With DFT-LDA, we obtain for Al2CuNi3Hf2 (11-20) in P3m1 (slab thickness = 4.1 Å) an electron work function of 4.27 eV. Calculations on VHfO4 (001) in P2_1/c (slab thickness = 4.9 Å) with GGA-PBEsol yield an electron work function of 5.23 eV. With N12, we obtain for the (110) surface of Sc2ZnGa in Fm-3m (9.3 Å film) an electron work function of 3.55 eV. Calculations on V4C2PS (11-20) in P-6m2 (slab thickness = 6.1 Å) with GGA-PBEsol yield an electron work function of 5.02 eV. With SCAN+rVV10, we obtain for YAsS (010) in Pnma (slab thickness = 9.4 Å) (remark: doubtful) an electron work function of 4.61 eV. Calculations on In4PdIrBa2 (010) in Amm2 (slab thickness = 4.5 Å) with r²SCAN yield an electron work function of 2.71 eV. With optB86b-vdW, we obtain for ZnIr2Hf (110) in Fm-3m (slab thickness = 11.0 Å) an electron work function of 4.76 eV. Calculations on a thin film exposing the (110) face of GaZnMg4 (about 12 Å thick, with silicon in place of the outermost gallium) with GGA-PBEsol (remark: doubtful) yield an electron work function of 3.86 eV. With HSE, we obtain for Au2YMg (110) in P4/mmm (slab thickness = 9.6 Å) an electron work function of 3.48 eV. With HSE, we obtain for tetragonal Heusler SnRh2Fe (100) (slab thickness = 6.1 Å) an electron work function of 4.33 eV. Calculations on Mn4NbP2 (001) in P4_2/mnm (slab thickness = 5.4 Å) with r²SCAN yield an electron work function of 4.55 eV. With GGA-PBEsol, we obtain for NiNbAs (100) in Pnma (slab thickness = 6.2 Å) an electron work function of 4.84 eV. Calculations on AgYLaCa (110) in P4mm (slab thickness = 5.1 Å) with r²SCAN yield an electron work function of 2.75 eV. With DFT-LDA, we obtain for a two-dimensional (2D) nanosheet of platinum ditelluride in P6_3mc (layer count 2) an electron work function of 4.48 eV. In the lab, PtTe2 (1T, P-3m1) shows a work function of 4.65 eV (single crystal, (001) face, ultraviolet photoelectron spectroscopy). With HSE, we obtain for Ga5Mg (100) in C2/m (slab thickness = 9.1 Å) an electron work function of 4.04 eV. With r²SCAN, we obtain for Al6Cu2CoRu (11-20) in P3m1 (slab thickness = 6.1 Å) an electron work function of 4.68 eV. Calculations on the (11-20) surface of Co3PtPd in R3m (6.6 Å film) with r²SCAN yield an electron work function of 4.59 eV. With HSE, we obtain for Sn2AgLa8 (100) in C2/m (slab thickness = 9.4 Å) an electron work function of 3.06 eV. Calculations on CuTiHf (110) in I4mm (slab thickness = 4.3 Å) with HSE yield an electron work function of 4.18 eV. Calculations on Co5Fe (010) in Cmmm (slab thickness = 21.0 Å) with r²SCAN yield an electron work function of 4.40 eV. Calculations on Cu2Co (001) in P2/m (slab thickness = 18.5 Å) with HSEsol yield an electron work function of 4.93 eV. Calculations on Al2Cu2Ca (100) in I4/mmm (slab thickness = 6.2 Å) with DFT-LDA yield an electron work function of 3.48 eV. With GGA-PBEsol, we obtain for UBaTe4 (100) in C2/m (slab thickness = 6.1 Å) an electron work function of 4.12 eV. With r²SCAN, we obtain for Ir5Ta4Hf (110) in P4/mmm (slab thickness = 8.1 Å) an electron work function of 4.45 eV. With HSE, we obtain for Al4Ti2Y (100) in I4/mmm (slab thickness = 10.3 Å) an electron work function of 4.45 eV. With DFT-LDA, we obtain for Pt8Ta (001) in I4/mmm (slab thickness = 7.8 Å) an electron work function of 5.52 eV. With DFT-LDA, we obtain for Bi2Mn2Ca (010) in P2_1/m (slab thickness = 4.0 Å) (remark: not the ground state) an electron work function of 4.30 eV. With rev-vdW-DF2, we obtain for a two-dimensional (2D) nanosheet of Mo2WO8 in P-3m1 (layer count 2) an electron work function of 6.11 eV. With vdW-DF2, we obtain for Au2Pt (11-20) in P-3m1 (slab thickness = 4.3 Å) an electron work function of 5.11 eV. With N12, we obtain for AlGa5Co6 (010) in Cmmm (slab thickness = 18.1 Å) an electron work function of 4.54 eV. Calculations on Cu2Au8Mn (110) in C2/m (slab thickness = 7.7 Å) with r²SCAN yield an electron work function of 4.81 eV. Calculations on NiCo3 (11-20) in R-3m (slab thickness = 6.1 Å) with r2SCAN+rVV10 yield an electron work function of 4.57 eV.